## Li<sub>2</sub>SrNb<sub>2</sub>O<sub>7</sub> (space group I4/mmm)
LDA results
average volume per atom: 11.5 A^3/atom
experimental value: volume = 11.76 Å³/atom (diffraction)

## Zn4P2IBr (space group P3m1), 2 + 2 superlattice
PBE+D3(BJ) results
average volume per atom: 24.3 A^3/atom

## Sr<sub>2</sub>NbTiO<sub>6</sub> (space group P4/mmm)
GGA-PBEsol results
average volume per atom: 12.4 A^3/atom

## B<sub>2</sub>TaNbO<sub>8</sub> (space group I-4m2), 1 + 1 superlattice
SevenNet-0 (machine-learned potential) results
average volume per atom: 9.2 A^3/atom

## MnCo3 (space group Pm-3m)
WC results
remark: doubtful
average volume per atom: 10.0 A^3/atom

## Sn2Ge2SSeTe2 (space group Pm), 4 + 4 superlattice
rev-vdW-DF2 results
average volume per atom: 27.4 A^3/atom

## ScInAlN<sub>3</sub> (space group I4mm)
GGA-PBEsol results
average volume per atom: 10.9 A^3/atom

## rock-salt CdTe (space group Fm-3m)
CHGNet 0.3.0 (machine-learned potential) results
average volume per atom: 28.9 A^3/atom
experimental value: CdTe (F-43m): volume = 34.01 Å³/atom (diffraction)